Simulation summary

- NaCl-type ScSb, at a pressure of 4.5 GPa: PBEsol volume per atom 23.2 Å^3/atom; vs experiment: ScSb (Fm-3m) at ambient pressure: volume = 24.87 Å³/atom (diffraction)